{"formula": "KCr5S8", "sg": "C2/m", "xc": "PBEsol+DMFT", "remark": "not the ground state", "largest screened d-shell local moment in the paramagnetic phase [μ_B]": 3.066, "max. d-shell μ_inst [μ_B]": 3.285}
{"formula": "RbAuO", "sg": "I4/mmm", "xc": "r²SCAN+D3(BJ)-ATM", "calculated energy gap [eV]": 1.80}
{"formula": "HfZrTaTe4Se2", "sg": "Cm", "xc": "rVV10", "formation enthalpy [eV atom⁻¹]": -0.76}
{"formula": "rhombohedral LaGaO3", "case": "neutral La antisite on the Ga site (LaGa), 30-atom host supercell", "xc": "r²SCAN0", "calculated maximum gap around the Fermi energy [eV]": 6.381, "calculated gap between the highest occupied and lowest unoccupied levels [eV]": 6.381, "expt.": "undoped LaGaO3 (Pnma): band gap = 4.4 eV"}